RuAsP in Pmn21, no. 31 by HSE → electronic part of the relative permittivity (εel) 16.1, refraction index 4.02, n_max − n_min 0.360, normal-incidence reflectance below the band gap 0.361, electronic polarizability volume 9.38 Å³ per formula unit
In2Ta3Cl9 in C2/m by HSE → electronic part of the relative permittivity (εel) 4.84, refraction index 2.20, n_max − n_min 0.039, normal-incidence reflectance below the band gap 0.141, electronic polarizability volume 46.4 Å³ per formula unit
perovskite BaZrS3 in Pnma by HSE → electronic part of the relative permittivity (εel) 7.56, refraction index 2.75, n_max − n_min 0.020, normal-incidence reflectance below the band gap 0.218, electronic polarizability volume 20.4 Å³ per formula unit
BaSrPtO3 in C2/m, no. 12 by HSE → electronic part of the relative permittivity (εel) 4.87, refraction index 2.21, n_max − n_min 0.214, normal-incidence reflectance below the band gap 0.141, electronic polarizability volume 13.3 Å³ per formula unit
pre-perovskite PbTiO3 in I4/m, no. 87 by r²SCAN → electronic part of the relative permittivity (εel) 5.31, ionic dielectric constant ε_ion 39.8, refraction index 2.30, n_max − n_min 0.029, normal-incidence reflectance below the band gap 0.156, electronic polarizability volume 10.4 Å³ per formula unit; vs experiment: PbTiO3 (P4mm): electronic permittivity = 7 (300 K), refractive index = 2.668 (ceramic, at 633 nm, 300 K, ellipsometry)
Gd2Si2O7 in Pnma by HSE → electronic part of the relative permittivity (εel) 3.07, refraction index 1.75, n_max − n_min 0.015, normal-incidence reflectance below the band gap 0.075, electronic polarizability volume 14.2 Å³ per formula unit
CuAu3Te2 in R-3m by r2SCAN and r2SCAN+rVV10 (remark: has imaginary modes) → electronic part of the relative permittivity (εel) 11.6, refraction index 3.40, n_max − n_min 0.126, normal-incidence reflectance below the band gap 0.298, electronic polarizability volume 29.9 Å³ per formula unit, largest ωLO among the polar modes 213 1/cm
BaSrCaMgSi2O8 in P3m1, no. 156 by HSE → electronic part of the relative permittivity (εel) 3.07, refraction index 1.75, n_max − n_min 0.040, normal-incidence reflectance below the band gap 0.075, electronic polarizability volume 17.4 Å³ per formula unit
CaMg3O4 in Pmmm, no. 47 by HSE → electronic part of the relative permittivity (εel) 3.16, refraction index 1.78, n_max − n_min 0.016, normal-incidence reflectance below the band gap 0.078, electronic polarizability volume 8.41 Å³ per formula unit
BaGd2S4 in Pnma, no. 62 by r2SCAN+rVV10 and HSE06 → electronic part of the relative permittivity (εel) 5.41, ionic dielectric constant ε_ion 9.01, refraction index 2.33, n_max − n_min 0.065, normal-incidence reflectance below the band gap 0.159, electronic polarizability volume 25.9 Å³ per formula unit
cubic K2TeCl6 in Fm-3m, no. 225 by HSE → electronic part of the relative permittivity (εel) 3.29, refraction index 1.81, n_max − n_min 0.000, normal-incidence reflectance below the band gap 0.084, electronic polarizability volume 26.1 Å³ per formula unit
Li3TaO4 in P2/c by HSE → electronic part of the relative permittivity (εel) 3.47, refraction index 1.86, n_max − n_min 0.144, normal-incidence reflectance below the band gap 0.091, electronic polarizability volume 8.02 Å³ per formula unit
SeS in C2, no. 5 by r2SCAN and r2SCAN+rVV10 → electronic part of the relative permittivity (εel) 6.38, ionic dielectric constant ε_ion 0.15, refraction index 2.53, n_max − n_min 0.715, normal-incidence reflectance below the band gap 0.187, electronic polarizability volume 8.33 Å³ per formula unit
Ba2MnTeO6 in Fm-3m, no. 225 by HSE → electronic part of the relative permittivity (εel) 4.06, refraction index 2.01, n_max − n_min 0.000, normal-incidence reflectance below the band gap 0.113, electronic polarizability volume 16.8 Å³ per formula unit
8H-ZnS by HSE → electronic part of the relative permittivity (εel) 5.13, refraction index 2.27, n_max − n_min 0.006, normal-incidence reflectance below the band gap 0.150, electronic polarizability volume 5.42 Å³ per formula unit; vs experiment: ZnS (phase not stated): electronic permittivity = 5.13 (square of refractive index); ZnS (sphalerite, F-43m): refractive index = 2.35 (at 589 nm); ZnS (wurtzite, P63mc): size of the birefringence = 0.004 (single crystal, at 1400 nm)
huangite CaAl6(SO4)4(OH)12 by HSE → electronic part of the relative permittivity (εel) 2.51, refraction index 1.59, n_max − n_min 0.017, normal-incidence reflectance below the band gap 0.051, electronic polarizability volume 36.8 Å³ per formula unit
In4Sn3O12 in P1, no. 1 by HSE → electronic part of the relative permittivity (εel) 4.15, refraction index 2.04, n_max − n_min 0.006, normal-incidence reflectance below the band gap 0.117, electronic polarizability volume 28.3 Å³ per formula unit
SrLa4Al4TiO15 in Cmmm, no. 65 by r²SCAN → electronic part of the relative permittivity (εel) 4.60, ionic dielectric constant ε_ion 32.3, refraction index 2.14, n_max − n_min 0.027, normal-incidence reflectance below the band gap 0.133, electronic polarizability volume 36.1 Å³ per formula unit
TlSmTe2 in R-3m, no. 166 by HSE → electronic part of the relative permittivity (εel) 8.78, refraction index 2.96, n_max − n_min 0.056, normal-incidence reflectance below the band gap 0.245, electronic polarizability volume 24.2 Å³ per formula unit
VP2S6 in P1 by r2SCAN+rVV10 and HSE06 → electronic part of the relative permittivity (εel) 7.84, ionic dielectric constant ε_ion 8.11, refraction index 2.80, n_max − n_min 0.713, normal-incidence reflectance below the band gap 0.224, electronic polarizability volume 31.7 Å³ per formula unit
Sr2LaSbO6 in P21/c, no. 14 by HSE → electronic part of the relative permittivity (εel) 3.62, refraction index 1.90, n_max − n_min 0.014, normal-incidence reflectance below the band gap 0.097, electronic polarizability volume 16.8 Å³ per formula unit
BaAgAuSnSe4 in C2, no. 5 by r2SCAN and r2SCAN+rVV10 → electronic part of the relative permittivity (εel) 7.37, ionic dielectric constant ε_ion 5.03, refraction index 2.71, n_max − n_min 0.381, normal-incidence reflectance below the band gap 0.213, electronic polarizability volume 36.8 Å³ per formula unit
PF5 in I4/m, no. 87 by HSE → electronic part of the relative permittivity (εel) 1.94, refraction index 1.39, n_max − n_min 0.069, normal-incidence reflectance below the band gap 0.027, electronic polarizability volume 3.84 Å³ per formula unit
CaBiCoO5 in P21/c, no. 14 by HSE → electronic part of the relative permittivity (εel) 4.22, refraction index 2.05, n_max − n_min 0.425, normal-incidence reflectance below the band gap 0.119, electronic polarizability volume 15.0 Å³ per formula unit